Calculated properties

Q: What does PBE give for Mn3 O2 S1 (C222₁, no. 20)?
A: The E_f is -1.12 eV/atom.

Q: What does PBE give for MnGeP2 (I-42d)?
A: The maximum magnetic moment on an individual atom is 3.43 μ_B, the saturation magnetisation μ_0M_s is 0.00 T and the magnetic energy difference ΔE = E_other − E_FM (lowest-energy other order) is -252 meV per magnetic atom.

Task: estimate the HSE06 result for Rb2MnSe2 (Ibam).
Answer: E_f -1.26 eV/atom

Task: estimate the PBEsol result for CsSrBr₃ (cesium strontium bromide) (Pnma, no. 62) (compare: mixture).
Answer: PBEsol equilibrium volume 39.47 Å3/atom and PBEsol formation energy -2.018 eV/atom

Q: What does r²SCAN give for PbCdTi2O6 (P-3)?
A: The net magnetization is 0.00 μB per atom.

Task: estimate the PBE result for H2SiB2O4 (I-42d).
Answer: V/N 28.6 Å3/atom

Task: estimate the r2SCAN+D3 result for wurtzite copper(I) iodide.
Answer: net magnetization 0.00 μB per atom

Q: What does r2SCAN+D3 give for Br (bromine) (Cmcm, no. 63)?
A: The volumetric mass density is 4.16 g/cm^3 and the decomposition energy (negative if stable) is -13 meV per atom.
Experimentally, Br2 (solid, Cmce) has a density of 4.05 g/cm³.

Q: What does r2SCAN+rVV10 give for Fe1 H1 O5 Sc2 (P3̄m1, no. 164)?
A: The E_f is -2.78 eV/atom.

Task: estimate the r²SCAN result for Ca1 F6 Ge1 (R3̄, no. 148) (no spin).
Answer: volumetric mass density 3.28 g/cm^3 and cohesive energy per atom 4.71 eV/atom

Q: What does r²SCAN give for Bi2 Rb2 S6 Sn1 (P3̄, no. 147)?
A: The E_f is -0.79 eV/atom.

Q: What does r2SCAN+rVV10 give for BiPO₄ (bismuth phosphate) (I4₁/amd, no. 141)?
A: The V/N is 12.9 Å3/atom.
Measurements on BiPO4 (P21/m) find a volume of 13.44 Å³/atom (diffraction).

Task: estimate the PBE result for C1 Cr2 Ru2 (P3̄m1, no. 164).
Answer: V/N 11.4 Å3/atom

Task: estimate the r2SCAN+U result for Ac2 Ge1 Mn1 O6 (Fm3̄m, no. 225).
Answer: E_f -2.96 eV/atom

Task: estimate the HSEsol result for P2 S1 Si2 (Cc, no. 9).
Answer: computed minimum direct band gap 2.21 eV and volumetric mass density 2.57 g/cm^3

Q: What does r²SCAN give for ordered Ba₀.₅Ca₀.₅SiO₃ (C2/c, no. 15)?
A: The E_f is -3.23 eV/atom.

Q: What does r2SCAN+rVV10 give for Cl5 N2 Sr4 (Immm, no. 71)?
A: The bulk elastic modulus is 41 GPa.

Q: What does r2SCAN+rVV10 give for F8 Pb1 Sn1 (C2/c, no. 15)?
A: The E_f is -2.35 eV/atom.

Q: What does r2SCAN+rVV10 give for Co2 Rb1 S4 Ta1 (Cm, no. 8)?
A: The E_f is -0.89 eV/atom.

Task: estimate the r2SCAN+rVV10 result for Al1 Ba2 Cd3 (Pmc2₁, no. 26).
Answer: net magnetization 0.00 μB per atom

Q: What does r2SCAN+U give for LiFeO₂ (lithium iron(III) oxide) (P4̄2₁m, no. 113)?
A: The V/N is 9.0 Å3/atom.

Q: What does r²SCAN give for As3 Sb2 Th1 U2 (P4/nmm, no. 129)?
A: The volumetric mass density is 9.43 g/cm^3, the decomposition energy (negative if stable) is 23 meV per atom, the cohesive energy per atom is 4.83 eV/atom and the density of states at the Fermi level is 0.38 per eV per atom.

Q: What does r²SCAN give for Cu1 I1 O6 Pb1 (P312, no. 149)?
A: The maximum magnetic moment on an individual atom is 0.99 μ_B, the saturation magnetisation μ_0M_s is 0.00 T and the magnetic energy difference ΔE = E_other − E_FM (lowest-energy other order) is -12 meV per magnetic atom.

Q: What does HSE06 give for Cu3 Fe1 S5 Sn1 (Cm, no. 8)?
A: The computed E_g is 0.68 eV.